[r²SCAN+D3(BJ)] monoclinic ferrocene (C10H10Fe), at a pressure of 2 GPa (remark: without LO-TO splitting): top optical phonon = 3278 cm⁻¹ [measured: C10H10Fe (P21/c) at ambient pressure: highest zone-centre phonon = 3105 cm⁻¹ (powder, 295 K, FTIR in KBr pellet)]
[EAM (force field)] ZrPd5Ag2 (space group I4/mmm) (remark: without LO-TO splitting): top optical phonon = 215 cm⁻¹
[PET-OMAD-S+D3(BJ) (machine-learned potential)] HgCd3SeTe3 (space group Cm) (remark: without LO-TO splitting): top optical phonon = 176 cm⁻¹
[PET-OMat-S (machine-learned potential)] ScCrC2 (space group P4/nmm) (remark: without LO-TO splitting): top optical phonon = 1228 cm⁻¹
[SevenNet-0 (machine-learned potential)] RuAg3Cu4 (space group P2/m) (remark: without LO-TO splitting): top optical phonon = 251 cm⁻¹
[SevenNet-l3i5+D3(BJ) (machine-learned potential)] C46H26Br6N8O12 (space group P-1), at a pressure of 1.5 GPa (remark: without LO-TO splitting): top optical phonon = 3384 cm⁻¹
[PET-MAD-S 1.6 (machine-learned potential)] SrLiZnAs2 (space group I-4m2) (remark: without LO-TO splitting): top optical phonon = 380 cm⁻¹
[HSE06] Nb2AuAl3 (space group R-3m) (remark: without LO-TO splitting): top optical phonon = 534 cm⁻¹
[EAM (force field)] W3Co3Pt2 (space group Pmm2) (remark: without LO-TO splitting): top optical phonon = 336 cm⁻¹
[rVV10] C28H20N2O4 (space group C2/c), at 1.5 GPa (remark: without LO-TO splitting): top optical phonon = 3200 cm⁻¹
[rVV10] C6H7NS3 (space group P21/m) (remark: without LO-TO splitting): top optical phonon = 3130 cm⁻¹
[PET-MAD-S 1.6 (machine-learned potential)] LaAg2Ga2 (space group I4/mmm) (remark: without LO-TO splitting): top optical phonon = 210 cm⁻¹